DFT results

| Crystal | Symmetry | Case | Theory | Calculated band gap [eV] | measured |
|---|---|---|---|---|---|
| Ca2GeSb2 | Cmc21 | - | AK13 | 0.65 | - |
| monoclinic Co2 Ge2 Ti3 Zr1 | Pm | - | r2SCAN | 0.00 | - |
| orthorhombic Hf1 O5 Y2 | Cmcm | (001) plane strained biaxially by +2.4% | PBE0@PBE | 6.43 | - |
| ZnAl2SnN4 | Pm | Pm order with 62% unlike pairs | HSE06 | 1.58 | - |
| CaCu5-type LaNi5 | P6/mmm | shear strain of +2.25% between the [0001] and [11-20] directions | PBEsol | 0.00 | unstrained LaNi5 (P6/mmm): band gap 0 eV (a metal, no gap) |
| Ru2ZnGa | I4/mmm | - | HSE06 | 0.00 | - |
| monoclinic Al4 Ga2 N3 P3 | Cm | (100) plane strained biaxially by -2% | r2SCAN | 0.47 | - |
| orthorhombic Ba1 Cr2 O5 | Pmmn | +1.5% axial strain in the [001] direction | HSE06 | 2.83 | - |
| monoclinic Ag3 Au1 K4 S8 Zr2 | C2 | +1.6% axial strain in the [001] direction | HLE16 | 2.68 | - |
| rhombohedral Al4 C1 Cl6 O1 | R3m | - | DD-r2SCANH | 4.72 | - |
| tetragonal Au1 H6 Li1 Rb2 | I4/mmm | -1% axial strain in the [100] direction | HSE06 | 3.61 | - |
| K4Ta3NbO12 | Im-3m | -2% biaxial strain in the (111) plane | HSE06 | 3.32 | - |
| orthorhombic Ge2 Se1 Te1 | Pmn21 | (010) plane strained biaxially by +2.4% | GW (G0W0 from HSE06) | 1.20 | - |
| orthorhombic B4 Nb3 | Immm | +3.6% axial strain in the [100] direction | optB88-vdW | 0.00 | unstrained B4 Nb3 (Immm): band gap 0 eV (metallic, no gap) |
| cubic Co2 Nb1 Pb1 | Fm-3m | - | HSE06 | 0.00 | - |
| orthorhombic Ca2 Hf1 Ir4 Nb3 | C222 | at 6 GPa | HSEsol | 0.00 | - |
| cubic Cs2 I6 Mn1 | Fm-3m | - | MS1 | 0.41 | - |
| monoclinic Bi4 S4 Sn1 | C2/m | - | HSE06 | 0.21 | - |
| hexagonal As1 Hf6 Sb2 | P-62m | - | r2SCAN | 0.00 | - |
| SrPtAu4 | P-6m2 | - | HSE06 | 0.00 | - |
| triclinic C13H12N2O2 | P-1 | (001) plane strained biaxially by +1.6% | LDA | 2.18 | - |
| LiH4PCO3 | P21/c | +2.4% uniaxial strain along [010], other dimensions held | r2SCANh | 7.28 | - |
| tetragonal Ge1 Ni3 Pd3 Si5 | P4mm | - | HSE06 | 0.00 | - |
| orthorhombic Bi1 F5 N2 | Immm | using the SbN2F5 cell parameters | HSE06+D3 | 4.63 | - |
| trigonal Bi2 Pb2 Se5 | P-3m1 | - | rev-vdW-DF2 | 0.00 | - |
| monoclinic Cs2 Hg1 S4 Sn1 | C2 | - | M08-HX | 5.07 | - |
| rhombohedral Al4 As3 In3 P4 | R3m | - | HSE06 | 1.40 | - |
| trigonal As4 Mg1 Mo2 Zn1 | P-3m1 | - | PBEsol+DMFT | 0.00 | - |
| cubic Cd1 Pd7 | Fm-3m | (110) in-plane biaxial strain of +2.4%, no out-of-plane cell relaxation | HISS | 0.00 | - |
| BaMgIn3 | I-4m2 | at 1 GPa | HSEsol | 0.00 | - |
| rhombohedral Cu5 Ge1 | R32 | +1.5% [11-20] uniaxial strain, lateral dimensions fixed | HSE06 | 0.00 | - |
| rhombohedral As2 S1 Se2 | R-3m | +1.2% axial strain in the [11-20] direction | TM | 0.48 | unstrained As2 S1 Se2 (amorphous): optical gap 1.94 eV |